RbAg3Se2 (C2/m): calculated and measured properties

Volume
- calculated, MACE-MPA-0 (machine-learned potential): 26.13 Å³/atom
- calculated, PBE: 25.89 Å³/atom
- calculated, r2SCAN+rVV10: 24.37 Å³/atom
- calculated, HSE06: 25.74 Å³/atom
- calculated, PET-OMat-S (machine-learned potential): 25.94 Å³/atom
- calculated, r2SCAN: 25.14 Å³/atom
- calculated, PBEsol: 23.89 Å³/atom
- experiment: 24.75 Å³/atom (diffraction)